* orthorhombic Ca₄Mn₂O₇ (Cmce): r2SCAN+U (remark: without LO-TO splitting) top zone-centre optical mode 760 cm^-1
* trigonal rubidium hexafluoroplatinate(IV) (P3̄m1): r²SCAN (remark: without LO-TO splitting) top zone-centre optical mode 586 cm^-1
* monoclinic ZrTiS₄ (P2/m): r2SCAN+rVV10 (remark: without LO-TO splitting) top zone-centre optical mode 352 cm^-1
* monoclinic Sr₂Sb₂O₂S₃ (C2/m): r²SCAN (remark: has imaginary modes; without LO-TO splitting) top zone-centre optical mode 647 cm^-1
* monoclinic MnCr(PO₄)₂ (P2₁/m): r2SCAN+U (remark: without LO-TO splitting) top zone-centre optical mode 1211 cm^-1
* orthorhombic OsOCl₂ (Immm): r2SCAN+rVV10 (remark: without LO-TO splitting) top zone-centre optical mode 815 cm^-1
* Ba2PtInO6 (R-3m): r²SCAN (remark: has imaginary modes; without LO-TO splitting) top zone-centre optical mode 740 cm^-1
* Ba3SnTeS4 (Cmcm): r2SCAN+rVV10 (remark: without LO-TO splitting) top zone-centre optical mode 400 cm^-1
* β-lutetium disilicate: r²SCAN (remark: without LO-TO splitting) top zone-centre optical mode 1106 cm^-1
* tetragonal MnFeS₂ (P4̄m2): r2SCAN+rVV10 (remark: without LO-TO splitting) top zone-centre optical mode 328 cm^-1
* rhombohedral Bi₂GeTe₄ (R3̄m): r2SCAN+rVV10 (remark: without LO-TO splitting) top zone-centre optical mode 153 cm^-1 [measured: highest zone-centre phonon 159.8 cm⁻¹ (single crystal, 4 K, Raman scattering)]
* orthorhombic sodium uranate(V) (Pnma): r2SCAN+U (remark: without LO-TO splitting) top zone-centre optical mode 785 cm^-1